DFT results

PET-OMat-S (machine-learned potential) gives Ga6InP6Sb in R3m a formation energy from the elements of -0.3 eV per atom.

r²SCAN predicts that Fe2NiSn in P4/mmm has a N(E) within ~0.2 eV of EF of 0.638 states/eV per atom, an average band velocity magnitude at EF of 4.071 10⁵ m/s, a DOS spin polarization near EF of -38.63 % and a maximum local spin moment of 2.888 μ_B.

r²SCAN predicts that NiAs-type niobium monosulfide (+3% uniaxial strain along [1-100], other dimensions held) has a calculated electronic band gap of 0.0 eV.

LDA gives ScGe2SbTe5 in P3m1 (at 3 GPa) (remark: doubtful: the gap is so narrow that the bands may be inverted) an electron band mass of 0.45 m_0.

r2SCANh gives ordered Rb1.5Na0.5AuP in Pm a calculated electronic band gap of 1.4 eV.

r²SCAN gives MnCo2Al in Fm-3m (-0.8% biaxial strain in the (110) plane) a N(E) within ~0.2 eV of EF of 0.502 states/eV per atom, an average band velocity magnitude at EF of 1.796 10⁵ m/s, a DOS spin polarization near EF of 49.72 % and a maximum local spin moment of 2.751 μ_B.

GGA-PBEsol predicts that Cu2TiS2Te in Imm2 has a calculated electronic band gap of 0.3 eV.

HSE predicts that Cd2MgSe3 in Immm has an average volume per atom of 22 Å³/atom.

rSCAN gives Y2SSe2 in C2/m (remark: doubtful) an electron band mass of 0.43 m_0.

AM05 predicts that GaTaO4 (gallium tantalate) in Pnc2 has a calculated electronic band gap of 3.3 eV. In experiments on GaTaO4 (P2/c), the band gap is 4.61 eV (powder, diffuse reflectance).

BEEF-vdW predicts that CsMnBr3 (cesium manganese bromide) in P6_3/mmc (+2% biaxial strain in the (0001) plane) (remark: not the ground state) has a total magnetic moment per atom of 1.0 μB/atom.

r²SCAN gives Al2Ti2O7 in C2/m a calculated electronic band gap of 3.4 eV.